Computed values

Experimentally, unstrained MgTiO3 (R-3) has a highest zone-centre phonon of 714 cm⁻¹ (powder, 293 K, Raman spectroscopy).
Task: estimate the PBEsol result for geikielite (MgTiO3) (space group R-3) (-3.6% uniaxial strain along [1-100], other dimensions held) (remark: without LO-TO splitting).
Answer: highest Γ-point phonon frequency 733 1/cm

Task: estimate the r2SCAN result for CdPbGeO4 (space group Pmc21) (on the lattice of CdSnGeO4) (remark: without LO-TO splitting).
Answer: highest Γ-point phonon frequency 584 1/cm

Task: estimate the r2SCAN+rVV10 result for rhombohedral GeAs$_2$Te$_4$ (space group R-3m) (remark: without LO-TO splitting).
Answer: highest Γ-point phonon frequency 200 1/cm

Task: estimate the LDA+U result for trigonal ordered CrS$_{1.5}$Se$_{0.5}$ (space group P3m1) (remark: without LO-TO splitting).
Answer: highest Γ-point phonon frequency 516 1/cm

Task: estimate the r2SCAN result for Ag2ZnSnS3Te (space group Cm) (remark: without LO-TO splitting).
Answer: highest Γ-point phonon frequency 328 1/cm

Q: What does PBEsol give for BaWS4 (space group I41/a) (remark: without LO-TO splitting)?
A: The highest Γ-point phonon frequency is 479 1/cm.

Task: estimate the PBEsol result for BaCuP (space group I41md) (remark: without LO-TO splitting).
Answer: highest Γ-point phonon frequency 291 1/cm

Q: What does PET-OMat-S (machine-learned potential) give for Ga2N (space group I41/amd) (remark: without LO-TO splitting)?
A: The highest Γ-point phonon frequency is 523 1/cm.

Q: What does r2SCAN give for TlSe-type InGaTe2 (space group I4/mcm) (-1% biaxial strain in the (110) plane) (remark: without LO-TO splitting)?
A: The highest Γ-point phonon frequency is 228 1/cm.

Task: estimate the PET-OMAD-S (machine-learned potential) result for tetragonal Hf$_2$NbC$_2$N (space group I4mm) (remark: without LO-TO splitting).
Answer: highest Γ-point phonon frequency 640 1/cm

Experimentally, AgNCO (P21/m) has a highest zone-centre phonon of 2152 cm⁻¹ (powder, FT-IR absorption).
Task: estimate the PET-MAD-S 1.6+D3(BJ) (machine-learned potential) result for monoclinic AgNCO (space group P2$_1$/m) (remark: without LO-TO splitting).
Answer: highest Γ-point phonon frequency 2213 1/cm

Task: estimate the HSE06 result for rhombohedral Ca$_2$BiBr (calcium bismuth bromide) (space group R-3m) (ε_[0001] = +1%, uniaxial) (remark: without LO-TO splitting).
Answer: highest Γ-point phonon frequency 200 1/cm